First-principles data

HSE06 hybrid DFT predicts that BiCo2O6 [P-31m] has a computed band gap of 0.00 eV.
r2SCANh gives Ca2SnO4 [Pbam] a computed band gap of 4.42 eV. Experiment gives it a band gap of 5.05 eV.
HSE06 hybrid DFT predicts that Hg$_{24}$Cd$_{7}$CoSe$_{32}$ [No. 8] has a computed band gap of 0.32 eV.
HSE06 hybrid DFT gives Cd$_{2}$ZnO$_{3}$ [No. 44] a computed band gap of 1.27 eV.
r2SCANh predicts that TlBi$_{16}$Mg$_{7}$O$_{48}$ [No. 69] has a computed band gap of 0.00 eV.
HSE06 hybrid DFT gives CdRu$_{15}$C$_{64}$O$_{64}$ [No. 12] a computed band gap of 2.85 eV.
HSE06 hybrid DFT gives Pb$_{3}$V$_{2}$O$_{8}$ [No. 14] a computed band gap of 4.27 eV.
DD-r2SCANH with spin-orbit coupling gives SrZrSe$_{3}$ [No. 62] a computed band gap of 1.02 eV.
an optimally tuned hybrid with spin-orbit coupling predicts that ZrSi$_{26}$C$_{27}$ [No. 216] has a computed band gap of 2.42 eV.
HSE06 hybrid DFT predicts that MnTa$_{4}$C$_{2}$S$_{4}$ [No. 166] has a computed band gap of 0.00 eV.
GW (G₀W₀@r2SCAN) predicts that Pr$_{17}$Dy$_{6}$SbO$_{36}$ [No. 1] (remark: 4f levels left out) has a computed band gap of 4.97 eV.
HSE06 hybrid DFT gives Tl$_{2}$BeSiTe$_{4}$ [No. 121] a computed band gap of 0.83 eV.
DD-RSH-CAM with spin-orbit coupling predicts that AuScO2 [P63/mmc] has a computed band gap of 3.38 eV.
G0W0 with spin-orbit coupling gives Na$_{2}$MoO$_{4}$ [No. 227] a computed band gap of 7.47 eV. In the lab, it shows an optical gap of 4.57 eV (absorption edge from [F(R)hv]^2 plot, UV-Vis diffuse reflectance).
an optimally tuned hybrid with spin-orbit coupling gives NaInS$_{2}$ [No. 33] a computed band gap of 3.99 eV. When NaInS2 (R-3m) is measured, the band gap is 2.3 eV.
HSE06 hybrid DFT gives Ba24CrTe15O72 [P3m1] a computed band gap of 3.14 eV.
HSE06 hybrid DFT predicts that Y$_{2}$O$_{2}$(O$_{2}$) [No. 12] has a computed band gap of 5.75 eV.
r2SCAN+rVV10 gives Mn$_{3}$Si$_{2}$Se$_{6}$ [No. 163] a computed band gap of 1.24 eV.
an optimally tuned hybrid with spin-orbit coupling gives β-LiGaO$_{2}$ a computed band gap of 6.42 eV. Measurements on it find a band gap of 5.6 eV (powder, optical band gap).
r2SCAN meta-GGA gives ReGe$_{2}$ [No. 62] a computed band gap of 0.00 eV.
HSE06+D3 predicts that ScSbS$_{3}$ [No. 11] has a computed band gap of 1.15 eV.
HSE06 hybrid DFT predicts that brownmillerite Sr2In2O5 [Ima2] has a computed band gap of 2.36 eV.
HSE06 hybrid DFT gives MnPt$_{15}$Se$_{16}$ [No. 42] a computed band gap of 1.01 eV.
HSE06 hybrid DFT gives MgSnO3 [R3c] a computed band gap of 4.14 eV. In the lab, MgSnO3 (phase not stated) shows an optical gap of 3.38 eV (film, direct allowed, spray-deposited from 1:1 Mg:Sn solution, annealed at 500 C, Tauc plot).
HSE06 hybrid DFT predicts that La$_{7}$Tl$_{3}$N$_{2}$ [No. 65] has a computed band gap of 0.00 eV.
HSE06 hybrid DFT predicts that Ba$_{3}$Y$_{2}$O$_{6}$ [No. 139] has a computed band gap of 4.03 eV.
HSE06 hybrid DFT gives NaPt$_{3}$O$_{6}$ [No. 65] a computed band gap of 0.00 eV.
G0W0 with spin-orbit coupling predicts that SrCaAl$_{4}$O$_{8}$ [No. 44] has a computed band gap of 7.40 eV.
HSE06 hybrid DFT predicts that Mg$_{4}$Nb$_{2}$O$_{9}$ [No. 165] has a computed band gap of 5.28 eV.
HSE06 hybrid DFT gives La$_{2}$Zr$_{2}$O$_{7}$ [No. 227] a computed band gap of 5.60 eV.
r2SCAN meta-GGA predicts that CaNbB4 [P6/mmm] has a computed band gap of 0.00 eV.
r2SCANh gives Ca$_{7}$PbTi$_{8}$Te$_{8}$O$_{48}$ [No. 149] a computed band gap of 3.04 eV.